Calculated properties

According to PBE+D3(BJ), trigonal Mo3TaS6Se2 in P3m1 (-4.5% biaxial strain in the (0001) plane, other dimensions held) has an average nearest-neighbor distance ⟨d_NN⟩ of 2.408 Å, a minimum distance from Mo to its nearest neighbors of 2.371 Å and a maximum distance from Mo to its first-shell neighbors of 2.503 Å.
At the PBE level, tetragonal ordered Ga0.6Al0.4N in I-4m2 (+1.5% uniaxial strain along [001]) shows an electron effective mass m* of 0.21 m₀.
At the r2SCAN level, orthorhombic ordered Sn0.5Si0.5O2 in Cmmm shows a lattice constant a of 6.254 Å, a cell length b of 6.426 Å, a unit cell dimension c of 2.950 Å, a ρ_calc of 5.904 g/cm3 and an average nearest-neighbor distance ⟨d_NN⟩ of 1.834 Å.
At the PBE+D4 level, Cu6S2HCl in C2 (remark: doubtful: it includes the strain energy of another functional's geometry) shows an E_f of -0.13 eV atom⁻¹.
According to PBEsol, HgZnS2 in P3m1 has a directionally averaged hole effective mass (harmonic mean) of 0.173 m₀, a G_H of 22.32 GPa, an isotropic Young's modulus in the Voigt–Reuss–Hill (VRH) scheme of 60.21 GPa, a stiffness matrix element C11 of 91.11 GPa and a stiffness matrix element C12 of 50.82 GPa.
According to MACE-MPA-0 (machine-learned potential), cubic Ba2OsAlS6 in Fm-3m has a G_H of 18.35 GPa, an isotropic Young's modulus in the Voigt–Reuss–Hill (VRH) scheme of 50.77 GPa, a stiffness matrix element C11 of 107.6 GPa, a stiffness matrix element C12 of 55.27 GPa, a stiffness matrix element C44 of 14.42 GPa and a Poisson's ratio ν_H in the Hill approximation of 0.384.
According to r2SCAN, In2AsSb in P-4m2 has a V/N of 31.8 Å3/atom.
According to AM05, rhombohedral bismuth (+3% uniaxial strain along [1-100]) (remark: doubtful: the cells may differ in a second way, such as a distortion that only some of them made, so their differences needn't come from the stated change) has a DOS near E_F (about ±0.2 eV) of 0.076 states/eV per atom, an E_strain of 1.288 meV per atom and a tension-positive uniaxial stress of -0.548 GPa.
According to PBE, B1 lithium chloride (+0.8% uniaxial strain along [001]) has a V/N of 17.1 Å3/atom. In the lab, unstrained LiCl (Fm-3m) shows a volume of 17.00 Å³/atom (diffraction).
At the PBEsol level, TiTaAlC in P-3m1 (+1.5% biaxial strain in the (0001) plane) shows a V/N of 14.2 Å3/atom.
At the HSE06@PBE level, a two-dimensional (2D) nanosheet of ordered Sb2Se1.5Te1.5 (+2.25% uniaxial strain along a shortest lattice vector) shows an electron affinity (EA) of 4.62 eV.
According to PBE, tetragonal La2NiLiSb4 in P-4m2 has a lattice constant a of 4.458 Å, a unit cell dimension c of 10.11 Å, a ρ_calc of 6.862 g/cm3 and an average nearest-neighbor distance ⟨d_NN⟩ of 2.929 Å.
At the PBEsol level, Cs3NbO8 in I-42m (remark: without LO-TO splitting) shows a highest Γ-point phonon frequency of 910 cm-1. Experiment gives it a highest zone-centre phonon of 835 cm⁻¹ (powder, room-temperature Raman).
According to MACE-MPA-0 (machine-learned potential), orthorhombic SnSi2Ge3 in Imm2 (+2.4% biaxial strain in the (001) plane) has a lowest q = 0 optical phonon frequency ν_opt (minus sign if imaginary) of 74.06 cm-1.
At the PBEsol level, Cs2NaLaCl6 in Fm-3m (on the lattice of Cs2NaInCl6) shows an average nearest-neighbor distance ⟨d_NN⟩ of 2.806 Å and an avg. NN distance at the La site (6 neighbors) of 2.683 Å.
At the PBEsol level, W2ReO9 in P-3m1 (+2.4% biaxial strain in the (0001) plane) shows an out-of-plane strain normal to (0001) of -2.870 %.
According to PBE+D3(BJ), trigonal Hf2S2SeTe in P3m1 has a product of resistivity and electron mean free path along the c direction of 348.5 10⁻¹⁶ Ω m².
According to PBE, orthorhombic Ba2ZnBi2 in Ibam (+1.5% biaxial strain in the (010) plane) has an E_strain of 3.282 meV per atom and an average in-plane stress (tensile positive) of 0.892 GPa.
According to revPBE, rhombohedral lithium bismuthate in R-3 has a stiffness matrix element C13 of 13.80 GPa, a stiffness matrix element C33 of 69.37 GPa, a stiffness matrix element C44 of 8.78 GPa, a Poisson's ratio ν_H in the Hill approximation of 0.332, an isotropic aggregate V_P of 3.562 km/s and a polycrystalline transverse sound velocity of 1.787 km/s.
According to rev-vdW-DF2, AlBAs2 in C2/m has a ρ_calc of 4.226 g/cm3, an average nearest-neighbor distance ⟨d_NN⟩ of 2.104 Å, a lattice constant a of 12.58 Å, a cell length b of 3.633 Å, a unit cell dimension c of 6.537 Å and a ∠(a, c) of the conventional cell of 99.21 degrees.
At the PW91 level, cubic In2Cu in Fm-3m (at 20 GPa) shows a DOS near E_F (about ±0.2 eV) of 0.280 states/eV per atom and an average Fermi velocity of 13.34 10⁵ m/s.
According to r2SCAN, rhombohedral Mg2PCl in R3m has a calculated direct gap E_g,dir of 0.710 eV.
According to r2SCAN, a two-dimensional (2D) nanosheet of gallium telluride (-1% biaxial strain in its plane) has an E_vac − E_VBM of 5.54 eV.
According to PBE, zinc-blende gallium phosphide has a V/N of 20.9 Å3/atom. When it is measured, the volume is 20.24 Å³/atom (diffraction).